HSE gives triclinic CsTlCo₂Cl₈ in P1̄ a highest Co on-site moment magnitude within atom-centered spheres of 2.92 μB and a highest Cl on-site moment magnitude within atom-centered spheres of 0.17 μB.
HSE predicts that triclinic Na₃Ni₅O₁₀ in P1̄ has a highest Ni on-site moment magnitude within atom-centered spheres of 0.88 μB.
HSE predicts that tetragonal SrLaCrO₄ in I4mm has a highest Cr on-site moment magnitude within atom-centered spheres of 2.36 μB. Measurements on SrLaCrO4 (tetragonal K2NiF4-type layered perovskite, I4/mmm) find an ordered moment of 2.25 μB (single crystal, for Cr, 4 K, single-crystal neutron diffraction).
HSE predicts that triclinic C₁₂H₁₂CuN₂O₇S in P1̄ has a highest Cu on-site moment magnitude within atom-centered spheres of 0.76 μB.
HSE predicts that monoclinic MnGeO₃ in C2/c has a highest Mn on-site moment magnitude within atom-centered spheres of 4.24 μB. In the lab, it shows an ordered moment of 4.29 μB (for Mn, 4 K, neutron powder diffraction).
HSE gives monoclinic SrCoP₂O₇ in P2₁/c a highest Co on-site moment magnitude within atom-centered spheres of 2.60 μB.
HSE gives tetragonal FeTiMoO₆ in P4₂nm a highest Fe on-site moment magnitude within atom-centered spheres of 3.57 μB.
HSE predicts that hexagonal AgCd₃Zr₃F₂₀ in P6₃/m has a highest Ag on-site moment magnitude within atom-centered spheres of 0.60 μB.